In₃NPAs in No. 156; MACE-MPA-0 (machine-learned potential); volume: 23.6 Å³/atom
GaAlN2 in P3m1; PET-OMat-S (machine-learned potential); volume: 11.2 Å³/atom
PbCd2S3 in Imm2; PBEsol; volume: 27.5 Å³/atom
HfSeS in No. 10; SevenNet-l3i5+D3(BJ) (machine-learned potential); volume: 23.2 Å³/atom
wurtzite cadmium telluride in No. 186; bond-order (force field); volume: 34.1 Å³/atom; vs observed: CdTe (F-43m): volume = 34.01 Å³/atom (diffraction)
WSiC₂ in No. 186; PET-OMat-S (machine-learned potential); volume: 11.7 Å³/atom
ordered HgTe₀.₅Se₀.₅ in No. 115; revPBE+D3(BJ); volume: 31.9 Å³/atom
Mg₆SiGe₂ in No. 71; PET-OMat-S (machine-learned potential); volume: 21.8 Å³/atom
CoAl₂ in No. 164; MACE-MPA-0 (machine-learned potential); volume: 13.5 Å³/atom
LaCuSb₂ in No. 129; PET-MAD-S 1.6 (machine-learned potential); volume: 25.0 Å³/atom
MgCdZn₂O₄ in No. 38; CHGNet 0.3.0 (machine-learned potential); volume: 14.1 Å³/atom
CdMg₅Se₆ in No. 156; vdW-DF-cx; volume: 27.1 Å³/atom
monoclinic CoGe in C2/m; PBEsol; volume: 12.9 Å³/atom
TiMoC in P3m1; PBE; volume: 12.7 Å³/atom
marcasite iron ditelluride; PBEsol; volume: 20.3 Å³/atom; vs observed: volume = 21.44 Å³/atom (diffraction)
SnPtS₂Se₂ in No. 12; vdW-DF2; volume: 25.4 Å³/atom
β-cristobalite SiO2 in I-42d; rigid-ion Morse (force field) (remark: doubtful); volume: 17.0 Å³/atom; vs observed: SiO2 (P3221): volume = 12.57 Å³/atom (diffraction)
Tl₃AsSe₄ in No. 217; PBE; volume: 32.0 Å³/atom
SnSSe in Pm; PET-OMat-S+D3(BJ) (machine-learned potential); volume: 24.3 Å³/atom
ZrSiC2 in Cm; r2SCAN+rVV10; volume: 12.9 Å³/atom
Ga₂NP in No. 156; MACE-MPA-0 (machine-learned potential); volume: 16.1 Å³/atom
ε-indium monoselenide in No. 187; PBE+D3(BJ); volume: 29.3 Å³/atom
NbSSe in No. 156; PBE+D3(BJ); volume: 19.4 Å³/atom
Zn₆TeS₂Se₃ in No. 5; PET-OMat-S (machine-learned potential); volume: 23.3 Å³/atom
As4S3Se3 in Cm; PBE+D3(BJ); volume: 21.7 Å³/atom
TiO2 in P6222; PBEsol; volume: 19.7 Å³/atom; vs observed: TiO2 (P42/mnm): volume = 10.39 Å³/atom (300 K, diffraction)
antifluorite K2Se in Fm-3m; PBE; volume: 38.4 Å³/atom; vs observed: volume = 37.69 Å³/atom (diffraction)
Ag2GeS3 in Cmc21; PET-MAD-S 1.6+D3(BJ) (machine-learned potential); volume: 21.8 Å³/atom; vs observed: volume = 22.06 Å³/atom (diffraction)
lithium manganese arsenate (LiMnAsO₄) in No. 82; PBE; volume: 14.1 Å³/atom
Na₂TaNbO₆ in No. 146; PBEsol; volume: 11.9 Å³/atom
W₂MoS₃Se₃ in No. 8; PBE+D3(BJ); volume: 18.6 Å³/atom
Li₄Au₂GaP in No. 8; PET-OMat-S (machine-learned potential); volume: 14.7 Å³/atom